Simulation summary

Li15Cu8Sn6 (space group P-3) / r²SCAN, from the optical spectrum / Drude plasma frequency: 4.53 eV
Zr2MoO6F2 (space group No. 35) / r²SCAN+rVV10 / formation energy: -3.21 eV atom⁻¹
Ti3SiC2 (space group No. 194) / isotropic Eliashberg theory in PBEsol / isotropic Eliashberg Tc: 0.0 K
Cu2O2S (space group No. 82) / r²SCAN+D4 / calculated density: 4.50 g/cm³ / decomposition energy ΔEd (compound minus competing phases): 100 meV atom⁻¹
Ta3Nb3Te8 (space group No. 174) / r²SCAN+rVV10 / net magnetic moment μ: 0.00 μB/atom
delafossite CuAlO2 (space group No. 166) / r²SCAN, of the electrons alone, at long wavelengths / refractive index: 2.291 / birefringence δ: 0.358
wurtz-stannite Li2CdGeO4 / r²SCAN+rVV10 / average volume per atom: 11.4 Å³/atom; vs expt.: volume = 11.65 Å³/atom (diffraction)
RbInBr3 (space group No. 148) / r²SCAN+rVV10 / net magnetic moment μ: 0.00 μB/atom
ZrNBr (space group R-3m) / r²SCAN+rVV10 / average volume per atom: 18.7 Å³/atom; vs expt.: ZrNBr (Pmmn): volume = 21.37 Å³/atom (diffraction)
ZrSe2S (space group No. 11), temperature: 300, bands: hse06, carriers: electrons, doping: 19 / perturbation theory (r²SCAN) / ε∞ used in AMSET: 9.1
Cs4PdPb2H8 (space group No. 164) / HSE06 with spin-orbit coupling / HSE06+SOC band gap: 0.33 eV / HSE06 topological band gap: 0.33 eV
cubic double perovskite Ba2LuBiO6 / r2SCAN / compression modulus: 133 GPa
BaSnS2 (space group P21/c) / DD-r²SCANH with spin-orbit coupling / calculated band gap Eg: 2.91 eV; vs expt.: band gap = 2.4 eV (monoclinic)
Sc2NH (space group No. 166) / PBE / net magnetic moment μ: 0.00 μB/atom
CsCuZrSe3 (space group No. 63), gap: own, wavelength: 589, thickness: 500 / r²SCAN+rVV10 / calculated offset of the absorption edge above Eg: 0.07 eV / calculated Kane energy at the minimum direct band gap: 0.20 eV / polarization anisotropy of the absorption onset: 0.74 eV / absorption coefficient at 589 nm: 17.77 per μm / theoretical maximum solar cell efficiency for a film 500 nm thick: 13.0 % / real refractive index (589 nm): 3.77
AgZn2InSe4 (space group No. 121) / a fit to the RPA's screening (on r²SCAN's bands) / screening wave vector: 1.19 Å⁻¹